{"compound": "Hf8Ni4AsP3", "space_group": "Cm", "method": "DFT (PBEsol)", "mean atomic volume [A^3/atom]": 16.0}
{"compound": "ordered Sb2Se0.5Te2.5", "system": "neutral V_Te defect (site 2 of 3) in a sheet, calculated in a cell of 20 atoms", "method": "r2SCAN+rVV10", "remark": "doubtful", "E_vac − E_VBM [eV]": 4.71}
{"compound": "rhombohedral PbFeO3", "space_group": "R-3, rhombohedral", "system": "2D slab, 1-layer-thick film", "method": "rev-vdW-DF2", "N(E) within ~0.2 eV of EF [states/eV per atom]": 0.651, "degree of spin polarisation around EF [%]": -100, "maximum site-projected spin moment [Bohr magnetons]": 1.622}
{"compound": "cubic Bi4Si3O12", "space_group": "I-43d, cubic", "method": "DD-r2SCANH", "calculated largest gap near EF [eV]": 6.428, "calculated E_gap (HOMO-LUMO) [eV]": 6.428, "lab value": "optical gap = 4.35 eV (single crystal, transmission cut-off wavelength)"}
{"compound": "orthorhombic Ga2PtZr", "space_group": "Pnma, orthorhombic", "system": "neutral Pt_Zr defect, calculated in a cell of 32 atoms", "method": "DFT (r2SCAN)", "N(E) within ~0.4 eV of EF [states/eV per atom]": 0.320}
{"compound": "MnCo2Sn", "space_group": "Fm-3m", "method": "r2SCAN-L", "N(E) within ~0.4 eV of EF [states/eV per atom]": 0.404, "degree of spin polarisation around EF [%]": 52.15, "maximum site-projected spin moment [Bohr magnetons]": 3.256, "lab value": "ordered moment = 4 μB (L2_1, for Mn)"}
{"compound": "C11b PdTi2", "system": "Ag_Ti defect, 1/18 substitution", "method": "DFT (r2SCAN)", "N(E) within ~0.4 eV of EF [states/eV per atom]": 0.824}
{"compound": "HfTa5W6", "space_group": "C2/m", "system": "neutral Ta-on-W antisite (14-fold site), 24-atom cell, from the pure elements", "method": "MS-PBEl", "remark": "doubtful: it includes the strain energy of another functional's geometry", "E_form [eV]": 0.18}
{"compound": "hexagonal InPdGd", "space_group": "P-62m, hexagonal", "method": "DFT (PBEsol)", "N(E) within ~0.2 eV of EF [states/eV per atom]": 0.735, "degree of spin polarisation around EF [%]": -7.61, "maximum site-projected spin moment [Bohr magnetons]": 7.010}
{"compound": "orthorhombic AuRbS2(100) slab", "space_group": "Cmcm, orthorhombic", "system": "slab thickness = 11.4 Å", "method": "DFT (PBEsol)", "E_vac − E_VBM [eV]": 4.32}
{"compound": "orthorhombic Ni5Cr", "space_group": "Amm2, orthorhombic", "method": "DFT (r2SCAN)", "remark": "doubtful: it includes the strain energy of another functional's geometry", "formation energy from the elements [eV per atom]": 0.11}
{"compound": "tetragonal ZnWNb6", "space_group": "I4/mmm, tetragonal", "system": "neutral V_Nb defect (8-fold site), calculated in a cell of 32 atoms", "method": "DFT (r2SCAN)", "average outward movement of the atoms coordinating the defect site [Å]": -0.052, "displacement d_max of the most displaced host atom [Å]": 0.072}
{"compound": "monoclinic RuLa2CaO6", "space_group": "P21/c, monoclinic", "system": "neutral La_i defect, calculated in a cell of 40 atoms", "method": "hybrid DFT (HSE06)", "remark": "doubtful", "calculated largest gap near EF [eV]": 1.797}
{"compound": "Fe4YGe2", "system": "(100)-oriented slab, thickness ≈ 7 Å, Si substituted for the outermost Ge", "method": "hybrid DFT (HSE06)", "remark": "doubtful", "vacuum work function [eV]": 4.55}
{"compound": "rhombohedral NiCo3Ti2", "space_group": "R-3m, rhombohedral", "system": "Sc_Ti defect, 1/8 substitution", "method": "SevenNet-l3i5 (machine-learned potential)", "ΔE_sub [eV]": -0.09}
{"compound": "orthorhombic CaBa2O3", "space_group": "Immm, orthorhombic", "method": "hybrid DFT (HSE06)", "calculated VBM–CBM gap [eV]": 3.42}